DFT results

* RbVNiO6 [Imma]: PET-OMat-S (machine-learned potential) min. optical phonon freq. at Γ (imag. as negative) -237.3 cm-1
* InS [R3m]: DFT-LDA min. optical phonon freq. at Γ (imag. as negative) 46.98 cm-1
* Sc2InN3 [P-3m1]: GGA-PBE min. optical phonon freq. at Γ (imag. as negative) 114.5 cm-1
* YScInN3 [C2/m]: PET-MAD-S 1.6 (machine-learned potential) min. optical phonon freq. at Γ (imag. as negative) 106.1 cm-1
* Pb2ZrTiO6 [P4mm]: GGA-PBE min. optical phonon freq. at Γ (imag. as negative) 33.27 cm-1, one-third of the trace of the high-frequency dielectric tensor 6.240, n_avg (long-wavelength limit, mean over directions) 2.498, birefringence (n_e − n_o) -0.089; vs observed: PbZr0.5Ti0.5O3 (alloy, P4mm): refractive index = 2.54 (film, ellipsometry at 633 nm); PbZr0.5Ti0.5O3 (perovskite, P4mm): electronic permittivity = 5.64 (film, spectroscopic ellipsometry)
* NbSe2Br2 [C2/m], biaxially strained by +2.4% in the (001) plane: PBE+D3(BJ) min. optical phonon freq. at Γ (imag. as negative) 52.84 cm-1
* 2H-WS2, -1.5% strain applied along the [11-20] axis: GFN1-xTB (tight binding) (remark: doubtful: it relaxed to a cell whose proportions differ from the given one's by over 8%) min. optical phonon freq. at Γ (imag. as negative) 22.32 cm-1
* NiRu [P4/mmm], fixed NiFe cell: CHGNet 0.3.0 (machine-learned potential) min. optical phonon freq. at Γ (imag. as negative) 165.6 cm-1
* Si-XII, -0.5% strain applied along the [0001] axis: Stillinger-Weber (force field) min. optical phonon freq. at Γ (imag. as negative) 124.3 cm-1
* ordered Al1.5Ga0.5O3 [Cm], biaxially strained by +3% in the (010) plane: r²SCAN min. optical phonon freq. at Γ (imag. as negative) 157.4 cm-1
* RuAu4 [R-3m]: SevenNet-0 (machine-learned potential) min. optical phonon freq. at Γ (imag. as negative) 20.00 cm-1
* La6AlPb [P4/mmm]: GGA-PBE min. optical phonon freq. at Γ (imag. as negative) 54.04 cm-1
* ordered PbSe0.25S0.75 [Pm-3m], biaxially strained by +2.4% in the (001) plane: GGA-PBE min. optical phonon freq. at Γ (imag. as negative) -70.06 cm-1
* MgGeI4, sheet: PET-OMat-S (machine-learned potential) min. optical phonon freq. at Γ (imag. as negative) 48.30 cm-1
* RuFe4 [Fmmm]: MACE-MPA-0 (machine-learned potential) min. optical phonon freq. at Γ (imag. as negative) -26.60 cm-1
* Rb4SnS4 [P-43m]: GGA-PBE min. optical phonon freq. at Γ (imag. as negative) 30.96 cm-1
* ordered Ga0.25Al0.75As [P-4m2]: GFN1-xTB (tight binding) min. optical phonon freq. at Γ (imag. as negative) 54.09 cm-1
* layered LiCoO2, ε_biax = -1.5% in the (11-20) plane, all other strains zero: GGA-PBEsol min. optical phonon freq. at Γ (imag. as negative) 268.6 cm-1
* FeBr2, nanosheet: r²SCAN min. optical phonon freq. at Γ (imag. as negative) -48.36 cm-1
* FeS [P4/nmm], ε_biax = +1.6% in the (001) plane, all other strains zero: DFT-LDA (remark: doubtful: differences from other cells or methods may come from unequal k-meshes, smearings or other settings) min. optical phonon freq. at Γ (imag. as negative) 256.8 cm-1
* In2WO6 [P42/mnm], -2% biaxial strain in the (001) plane: PET-MAD-S 1.6 (machine-learned potential) min. optical phonon freq. at Γ (imag. as negative) 70.21 cm-1
* omeiite (OsAs2) [Pnnm], biaxially strained by +1.5% in the (010) plane: r²SCAN min. optical phonon freq. at Γ (imag. as negative) 136.7 cm-1
* Ga3Al3AsSb5 [P3m1]: PET-OMAD-S (machine-learned potential) min. optical phonon freq. at Γ (imag. as negative) 29.71 cm-1
* Mg3Sb2 [P-3m1]: PET-OMAD-S (machine-learned potential) min. optical phonon freq. at Γ (imag. as negative) 75.42 cm-1